Q: What does PBEsol give for Zn3WN4 (space group I-42m)?
A: The calculated minimum direct band gap is 2.256 eV.

Task: estimate the HSE06 result for CuNbO3 (space group C2/m) (ε_biax = -3% in the (100) plane).
Answer: calculated minimum direct band gap 2.407 eV, strain-induced change in total energy 7.952 meV per atom and average of the two in-plane principal stresses (tension taken as positive) -3.031 GPa
Measurements on unstrained CuNbO3 (C2/m) find a smallest direct gap of 2.09 eV (powder, diffuse reflectance).

Q: What does r²SCAN give for KNaZnS2 (space group C2/c)?
A: The calculated minimum direct band gap is 2.936 eV.

Q: What does GW (G0W0@r2SCAN) give for InGaZnO4 (space group R3m) (shear strain of +4.5% between the [0001] and [11-20] directions)?
A: The calculated minimum direct band gap is 3.075 eV.
Experimentally, unstrained InGaZnO4 (R-3m) has a band gap of 3.5 eV (single crystal).